CeCr2CSi2 (P4/mmm): theory against experiment

### Lattice constant a
| source | value | notes |
|---|---|---|
| GGA-PBEsol | 3.941 Å | calculated |
| r²SCAN | 3.97 Å | calculated |
| measured | 4.019 Å | polycrystal, powder XRD |
| measured | 4.014 Å | diffraction |

### Lattice constant c
| source | value | notes |
|---|---|---|
| r²SCAN | 5.245 Å | calculated |
| GGA-PBEsol | 5.21 Å | calculated |
| measured | 5.287 Å | diffraction |
| measured | 5.29 Å | polycrystal, powder XRD |

### Volume
| source | value | notes |
|---|---|---|
| r²SCAN | 14.27 Å³/atom | calculated |
| GGA-PBE | 13.92 Å³/atom | calculated |
| measured | 14.20 Å³/atom | diffraction |